Benchmark for Na2CuFeF7 (C2/c)

Volume. Calculations give 12.53 Å³/atom with r²SCAN+U. Measurements give 12.72 Å³/atom (293 K, diffraction).